Compound & Symmetry & System & Theory & Remark & Result & experiment \\
\hline
BiSb₃Se₆ & Pm & - & r2SCAN+D3(BJ) & - & volume 27.7 Å³ per atom & - \\
TaRh₂B₄ & Immm & - & GGA-PBEsol & - & density of states within about 0.2 eV of the Fermi level 0.218 states/eV per atom; shear modulus (Hill average) 171.2 GPa; Young's modulus (Hill average) 435.9 GPa; Poisson's ratio (Hill average) 0.274; longitudinal speed of sound in a polycrystal 7.096 km/s; transverse speed of sound in a polycrystal 3.962 km/s & - \\
HfTa₂WO₁₀ & P4mm & - & r²SCAN & doubtful & hole mass (harmonic mean over directions) 0.598 m_e & - \\
In₂Al₃As₅ & R3m & - & PET-OMat-S (machine-learned potential) & without LO-TO splitting & highest zone-center phonon 361 cm⁻¹ & - \\
YAuSTe & R-3m & - & HSE12 & - & bulk modulus 67 GPa & - \\
W3Zn2CdGe6 & Fmmm & - & PET-OMAD-S (machine-learned potential) & - & lowest optical phonon at the zone centre (negative if imaginary) -43.94 cm⁻¹ & - \\
Ga₂TaAsO₈ & Cmmm & -1.2% equibiaxial strain in (010) & r²SCAN & - & volume 10.0 Å³ per atom & - \\
ZnTeO₄ & P2/c & at 4 gigapascals & PBEsol+D3 & - & theoretical band gap 1.10 eV & - \\
Hf₂TaN₂ & R3m & - & LDA & - & theoretical band gap 0.00 eV & - \\
TiAuIn & F-43m & +2% equibiaxial strain in (001) & WC & - & energy relative to the unstrained cell 7.139 meV/atom; mean in-plane stress, positive in tension 2.768 GPa & - \\
WPt & P4/nmm & - & GGA-PBEsol & - & resistivity times mean free path, ρλ (mean over directions) 9.408 10⁻¹⁶ Ω m²; resistivity times mean free path, ρλ (in the basal plane) 7.252 10⁻¹⁶ Ω m²; resistivity times mean free path, ρλ (along c) 23.21 10⁻¹⁶ Ω m²; Poisson's ratio (Hill average) 0.346; longitudinal speed of sound in a polycrystal 4.596 km/s; transverse speed of sound in a polycrystal 2.228 km/s & - \\
tungsten triselenide & Pm-3m & - & GGA-PBEsol & - & volume 29.3 Å³ per atom & - \\
In₂Al₃As₂Sb₃ & R3m & -4.5% equibiaxial strain in (0001) & LDA & - & volume 26.3 Å³ per atom & - \\
InSn₂ & I4/mmm & - & r²SCAN & - & lattice constant a 3.193 Å; lattice constant c 15.96 Å; density 7.188 g/cm³; mean distance to the nearest neighbour 3.193 Å & - \\
Sc₄As₃Sb & Cmmm & - & LDA & - & formation energy -1.33 eV per atom & - \\
Mn₂CoIn & P4mm & - & mTASK & - & magnetic moment 2.50 μB per atom & Mn2CoIn (F-43m): saturation moment per atom 0.475 μB (polycrystal, 5 K, SQUID) \\
Ta3Al & Cmcm & - & GGA-PBEsol & - & density of states within about 0.2 eV of the Fermi level 0.519 states/eV per atom & - \\
CuScGeS4 & I-4 & - & GGA-PBEsol & - & density 3.343 g/cm³; mean distance to the nearest neighbour 2.270 Å; lattice constant a 5.535 Å; lattice constant c 10.03 Å; mean distance from the Sc site to its 4 nearest neighbours 2.450 Å & - \\
AuNi & Pm-3m & - & WC & - & density of states within about 0.2 eV of the Fermi level 1.342 states/eV per atom; mean Fermi velocity 2.589 10⁵ m/s & - \\
Li₂BeSnS₄ & I-4 & in the unit cell of Li₂BeSnSe₄ & HSE12s & - & theoretical band gap 3.44 eV & - \\
Sr₂MgAg & P4mm & - & r2SCAN+SOC & - & volume 33.6 Å³ per atom & - \\
Zr₄RhCu & Cmmm & - & WC & - & density of states within about 0.2 eV of the Fermi level 0.582 states/eV per atom & - \\
InGa₄P₂As₃ & R3m & - & AM05 & doubtful: it includes the strain energy of another functional's geometry & formation energy -0.31 eV per atom & - \\
In₂MnZnF₆ & Fm-3m & +1% equibiaxial strain in (110) & PBEsol+DMFT & - & largest lasting moment of a d shell in the paramagnet 4.914 μB; largest instantaneous moment of a d shell 4.923 μB & - \\